First-principles data

Calculations on cubic germanium disulphide in Fd-3m with GW (G0W0@HSE06) yield a computed smallest direct gap of 1.792 eV.
With evGW0@r²SCAN, we obtain for Li2CdGeS3Te in Cm a computed smallest direct gap of 3.118 eV.
With GW (G0W0@r²SCAN), we obtain for rhombohedral GaIn2Sc2N5 in R3m a computed smallest direct gap of 2.343 eV.
Calculations on Ga2Al4AsBi5 in P3m1 with r²SCAN0 (remark: doubtful) yield a computed smallest direct gap of 0.521 eV.
Calculations on triclinic C10H14O4Pt in P-1 (at 4 GPa) with DD-RSH-CAM yield a computed smallest direct gap of 5.071 eV.
With PBEsol+D3(BJ), we obtain for orthorhombic GaAlS2Se in Cmc2_1 (biaxial ε_∥ = +1.6%, (010) plane) a computed smallest direct gap of 2.243 eV.
With hybrid DFT (HSE06), we obtain for rhombohedral TlScF6 in R-3 a computed smallest direct gap of 6.321 eV.
Calculations on monoclinic C8H4N2S2 in P2_1/c (at 6 GPa) with HSE06+D3(BJ) yield a computed smallest direct gap of 3.439 eV and a reciprocal of the direction-averaged inverse hole effective mass of 1.511 m0.
With HSE06+D3, we obtain for chloranil (C6Cl4O2) (under biaxial strain of +1.5% in the (001) plane, other dimensions fixed) a computed smallest direct gap of 2.659 eV.
Calculations on Hg3Zn3S4Se2 in P3m1 with SOGGA11 yield a computed smallest direct gap of 0.722 eV.
Calculations on P2-NaCoO2 in P63/mmc (+1.5% shear strain between [1-100] and [0001]) with B3PW91 yield a computed smallest direct gap of 4.130 eV.
With HSE03, we obtain for tetragonal SiGe in P-4m2 a computed smallest direct gap of 0.932 eV.
With hybrid DFT (HSE06), we obtain for rhombohedral Ti3Si4C7 in R3m (at 4.5 GPa) a computed smallest direct gap of 1.962 eV and a median optical transition energy of 5.040 eV.
Calculations on SrAsP2 in P-1 with DFT (PBEsol) yield a computed smallest direct gap of 0.692 eV.
Calculations on hexagonal dipotassium peroxide in P6_3/mmc with PBEsol+D3(BJ) yield a computed smallest direct gap of 2.524 eV.
Calculations on Ge3SeTe2 in Pmmn with hybrid DFT (HSE06) yield a computed smallest direct gap of 0.754 eV.
Calculations on monoclinic Ga2Te2S3 in C2/m with HSE06+D3 yield a computed smallest direct gap of 1.224 eV.
Calculations on monoclinic C7H4Br2Se in P2_1/m with HSE06+D3(BJ) yield a computed smallest direct gap of 1.853 eV.
Calculations on triclinic C26H10F2N4S2 in P-1 (at 3 GPa) with r²SCAN+D3(BJ) (remark: doubtful: the cell isn't fully relaxed) yield a computed smallest direct gap of 0.545 eV.
Calculations on C4H8N2O3 in P21 (at 1 GPa) with DSH yield a computed smallest direct gap of 8.715 eV.
Calculations on rhombohedral LaFCl2 in R3m (+0.5% strain applied along the [1-100] axis) with rSCAN yield a computed smallest direct gap of 4.847 eV.
With HSE03, we obtain for rhombohedral stannic selenide in R-3m (+2% strain applied along the [11-20] axis) a computed smallest direct gap of 1.137 eV. In the lab, unstrained SnSe2 (P-3m1) shows a smallest direct gap of 1.62 eV (optical measurement).
With HSE06+D3(BJ), we obtain for rhombohedral SnZrHfS6 in R-3 a computed smallest direct gap of 1.805 eV.
With DFT (PBEsol), we obtain for tetragonal zinc monoxide in I4/m a computed smallest direct gap of 1.058 eV. When ZnO (hexagonal, P63mc) is measured, the band gap is 3.3 eV.
Calculations on Ga4AlP5 in R3m (+2.4% biaxial strain in the (0001) plane) with hybrid DFT (HSE06) yield a computed smallest direct gap of 2.107 eV.
With revPBE0, we obtain for Cd4Mg2SeTe5 in Cm a computed smallest direct gap of 2.556 eV.
Calculations on hexagonal AgCuY2O4 in P-6m2 with evGW0@r²SCAN yield a computed smallest direct gap of 3.721 eV.
With rev-vdW-DF2, we obtain for monoclinic Mo3SSe5 in Cm a computed smallest direct gap of 1.386 eV.
With DFT (r2SCAN), we obtain for rhombohedral VLiSe2 in R3m (biaxial ε_∥ = +1.5%, (0001) plane) a computed smallest direct gap of 0.630 eV.
With hybrid DFT (HSE06), we obtain for orthorhombic indium(III) tungstate a computed smallest direct gap of 6.247 eV.
Calculations on monoclinic Cd3SbBr3 in Pm with DFT (LDA) yield a computed smallest direct gap of 0.492 eV.
With r²SCAN0, we obtain for trigonal Hg7CdS5Se3 in P3m1 a computed smallest direct gap of 0.910 eV.